First-principles data

LDA gives NaHS [P21/m] (constrained to the NaHSe lattice) (remark: without LO-TO splitting) a highest optical phonon frequency at Γ of 2473 cm⁻¹.
r²SCAN predicts that Ce2Rh intermetallic [R-3m] (remark: without LO-TO splitting) has a highest optical phonon frequency at Γ of 137 cm⁻¹.
HSE06 gives MgZn4SSe4 [I-4m2] (+1% strain applied along the [001] axis) (remark: without LO-TO splitting) a highest optical phonon frequency at Γ of 346 cm⁻¹.
r²SCAN gives Y3PdAg2 [P4/mmm] (on the lattice of Y3PdZn2) (remark: without LO-TO splitting) a highest optical phonon frequency at Γ of 172 cm⁻¹.
PBEsol predicts that yttrium aluminum selenide (Y2Al2Se) [R-3m] (remark: without LO-TO splitting) has a highest optical phonon frequency at Γ of 454 cm⁻¹.
r²SCAN predicts that gallium aluminum nitride (Ga2AlN3) [I-4m2] (under an applied pressure of 10 GPa) (remark: without LO-TO splitting) has a highest optical phonon frequency at Γ of 795 cm⁻¹.
GFN1-xTB (tight binding) gives lead tin telluride (Pb5SnTe6) [C2/m] (+0.75% (100) biaxial strain) (remark: without LO-TO splitting) a highest optical phonon frequency at Γ of 170 cm⁻¹.
r²SCAN gives CrB-type TaB (+3% shear deformation between [100] and [010]) (remark: without LO-TO splitting) a highest optical phonon frequency at Γ of 604 cm⁻¹.
r2SCAN+D3(BJ) predicts that CaAl2O4 [Fd-3m] (remark: without LO-TO splitting) has a highest optical phonon frequency at Γ of 787 cm⁻¹.
HSE06 predicts that manganese titanium fluoride (MnTiF6) [Fm-3m] (+1% strain applied along the [111] axis) (remark: without LO-TO splitting) has a highest optical phonon frequency at Γ of 661 cm⁻¹.
MACE-MPA-0 (machine-learned potential) predicts that Cd3Mg3S5Te [P3m1] (remark: without LO-TO splitting) has a highest optical phonon frequency at Γ of 361 cm⁻¹.
PBEsol gives Li2ZnSiSe2S2 [C2] (remark: without LO-TO splitting) a highest optical phonon frequency at Γ of 494 cm⁻¹.
r²SCAN gives strontium gallium oxide (SrGa4O7) [C2/c] (+0.8% strain applied along the [001] axis) (remark: without LO-TO splitting) a highest optical phonon frequency at Γ of 828 cm⁻¹.
PET-OMat-S (machine-learned potential) gives potassium magnesium bismuth bromide (KMgBiBr6) [P312] (remark: without LO-TO splitting) a highest optical phonon frequency at Γ of 224 cm⁻¹.
r2SCAN+D3(BJ) gives CIN [R3m] (under an applied pressure of 4 GPa) (remark: without LO-TO splitting) a highest optical phonon frequency at Γ of 2225 cm⁻¹. When CIN (R3m) at ambient pressure is measured, the highest zone-centre phonon is 2172 cm⁻¹ (78 K, Raman).
GFN1-xTB (tight binding) gives Sn3SiGe4 [Pmm2] (under an applied pressure of 3 GPa) (remark: without LO-TO splitting) a highest optical phonon frequency at Γ of 375 cm⁻¹.